GGA-PBEsol run on AgAl₃ (100) surface (space group Pmmn, orthorhombic), 5.8 Å film finished: average DOS within approximately ±0.2 eV of the Fermi level = 0.301 states/eV per atom
optB88-vdW run on CaLaAsSe (space group R3m) finished: calculated energy gap = 0.71 eV
vdW-DF run on Cr2Fe (space group Fmmm) finished: average DOS within approximately ±0.4 eV of the Fermi level = 0.925 states/eV per atom, DOS spin polarization near E_F = 9.64 %, highest spin magnetic moment among all atomic sites = 1.907 Bohr magnetons
r²SCAN run on Ti5WRu6, (001) film, about 13 Å thick ({110} on the underlying cubic axes), with Ir for the outermost Ru finished: work function Φ = 4.39 eV
rMS-RPBEl run on NbRh (space group P4/mmm) finished: average DOS within approximately ±0.4 eV of the Fermi level = 0.821 states/eV per atom
HSE06+D3 run on arsenic selenide (space group C2/m, monoclinic) finished: D_calc = 5.236 g/cc, average nearest-neighbour interatomic distance = 2.404 angstrom, lattice parameter a = 13.57 angstrom, b = 3.690 angstrom, unit-cell parameter c = 10.58 angstrom, interaxial angle β in the conventional cell = 112.1 °; vs experimental value: a = 13.37, b = 3.73, c = 9.31 Å (powder, diffraction, on the paper's own axes); As2Se3 (amorphous, glass): density 4.64 g/cm³
r²SCAN run on ordered Cd₀.₈Zn₀.₂Se₀.₄Te₀.₆ (112̄0) surface (space group R3m, rhombohedral), 6.6 Å film finished: average nearest-neighbour interatomic distance = 2.627 angstrom, film thickness (nucleus to nucleus) = 5.120 angstrom, minimum interatomic distance = 2.382 angstrom
HSE run on AuPt₂ (110) surface (space group I4/mmm, tetragonal), 9.9 Å film finished: average DOS within approximately ±0.2 eV of the Fermi level = 0.765 states/eV per atom
HISS run on AgAu₂Pd₃Sn₆ (100) surface (space group C2/m, monoclinic), 13.2 Å film finished: work function Φ = 4.50 eV
HSE run on Fe₄InTa (space group F4̄3m, cubic) finished: average DOS within approximately ±0.4 eV of the Fermi level = 0.514 states/eV per atom, DOS spin polarization near E_F = -46.37 %, highest spin magnetic moment among all atomic sites = 2.954 Bohr magnetons
HISS run on CsCu₂Sc₃Te₆ (space group C2/m, monoclinic), neutral V_Te center (next to 4 Sc), 36-atom cell finished: net spin magnetic moment per cell = 2 Bohr magnetons, highest spin magnetic moment among all atomic sites = 0.169 Bohr magnetons
r²SCAN+rVV10 run on Mo₂ReSe₈Ta (space group Pmm2, orthorhombic), neutral V_Se center (next to 2 Mo and 1 Re), 24-atom cell, from the pure elements finished: formation energy = 2.67 eV
HSE run on CdSbTl₃ (space group P2₁/m, monoclinic) finished: enthalpy of formation = 0.06 eV/atom
SOGGA run on Hf₆PSi₂ (101̄0) surface (space group P6̄2m, hexagonal), 18.6 Å film (remark: doubtful: it includes the strain energy of another functional's geometry) finished: surface energy γ = 2.52 J m⁻²
r²SCAN run on AgCu₂Y₃ (110) surface (space group P4/mmm, tetragonal), 4.9 Å film finished: calculated energy gap = 0.00 eV
HSE run on Hg3Zn2Te5 (space group Cm) finished: calculated maximum bandgap in the neighbourhood of the Fermi energy = 0.562 eV, calculated occupied-unoccupied gap = 0.562 eV
rVV10 run on GeSi₅W₃ (space group Fmm2, orthorhombic) finished: average DOS within approximately ±0.4 eV of the Fermi level = 0.148 states/eV per atom
r²SCAN run on InMgNiRh (space group F4̄3m, cubic) finished: lattice parameter a = 6.219 angstrom, D_calc = 8.306 g/cc, average nearest-neighbour interatomic distance = 2.693 angstrom, minimum interatomic distance = 2.693 angstrom
r²SCAN+D4 run on Bi₂Se₂Te (space group R3m, rhombohedral), two-dimensional (2D) nanosheet, 2 layers (remark: doubtful) finished: electron affinity χ = 4.44 eV
GGA-PBEsol run on MnO₄Pd, two-dimensional (2D) nanosheet finished: highest spin magnetic moment among all atomic sites = 2.582 Bohr magnetons
HSE run on CdZn5S6 (space group R3), neutral Li interstitial, 24-atom cell finished: calculated maximum bandgap in the neighbourhood of the Fermi energy = 2.892 eV, calculated occupied-unoccupied gap = 0.000 eV
GGA-PBEsol run on GeNi₂PY (space group I4mm, tetragonal), neutral V_Ge center, 25-atom cell finished: average DOS within approximately ±0.4 eV of the Fermi level = 0.609 states/eV per atom
MACE-MPA-0 (machine-learned potential) run on Lu2Cu2O5 (space group C2/m) finished: enthalpy of formation = -2.35 eV/atom
vdW-DF-cx run on Se₈SnV₂Zr (space group C2, monoclinic), two-dimensional (2D) nanosheet, 1 layer (remark: doubtful: it includes the strain energy of another functional's geometry) finished: enthalpy of formation = -0.66 eV/atom